We ran r2SCAN on B1 CsI (biaxial ε_∥ = -3%, (001) plane) (remark: without LO-TO splitting) and found that its maximum zone-center phonon frequency (no LO-TO splitting) is 78 1/cm. As measured, unstrained CsI (Pm-3m) has a highest zone-centre phonon of 63.71 cm⁻¹ (measured phonon dispersion).